Task: estimate the SevenNet-l3i5 (machine-learned potential) result for Cd3SiO [Pm-3m].
Answer: ΔHf 0.00 eV/atom

Task: estimate the PBEsol result for ordered Si0.25Ge0.75 [P3m1].
Answer: ΔHf 0.02 eV/atom

Q: What does PBEsol give for CoTi [R-3m]?
A: The ΔHf is -0.09 eV/atom.
Measurements on CoTi (Pm-3m) find a formation enthalpy of -0.428 eV/atom (298 K, direct synthesis calorimetry).

Q: What does PET-OMAD-S (machine-learned potential) give for Cd4Sn2S4TeSe [Amm2]?
A: The ΔHf is -0.44 eV/atom.

Task: estimate the PBE+D3 result for Ag4AsBr [R-3m] (remark: doubtful: it includes the strain energy of another functional's geometry).
Answer: ΔHf 0.06 eV/atom

Q: What does LDA give for SnO2 [C2/m]?
A: The ΔHf is -1.77 eV/atom.
When SnO2 (rutile, P42/mnm) is measured, the formation enthalpy is -138.8 kcal/mol.

Task: estimate the PBE+D3(BJ) result for MgSnSb2 [R3m].
Answer: ΔHf -0.03 eV/atom

Q: What does PBEsol+SOC give for Sn3Ge3Si4 [Imm2]?
A: The ΔHf is 0.11 eV/atom.

Q: What does PBE+U give for RbMnAs3O9 [P-6c2]?
A: The ΔHf is -1.84 eV/atom.

Task: estimate the PBE result for GaAlN2 [Cm].
Answer: ΔHf -0.90 eV/atom

Q: What does MACE-MPA-0 (machine-learned potential) give for HfZrO4 [R-3m]?
A: The ΔHf is -3.55 eV/atom.

Task: estimate the AM05 result for SnAs2S2Te2 [I-4m2].
Answer: ΔHf 0.08 eV/atom

Task: estimate the SevenNet-0 (machine-learned potential) result for ZrCo6Ge3Si3 [P-6m2].
Answer: ΔHf -0.44 eV/atom

Task: estimate the PET-OMat-S (machine-learned potential) result for PtCo7Si4 [Pmm2].
Answer: ΔHf -0.38 eV/atom

Q: What does MACE-MPA-0 (machine-learned potential) give for Ru2Al3 [I4/mmm]?
A: The ΔHf is -0.70 eV/atom.

Q: What does PBEsol give for Ge2V2Te5 [P3m1] (remark: doubtful: it includes the strain energy of another functional's geometry)?
A: The ΔHf is -0.08 eV/atom.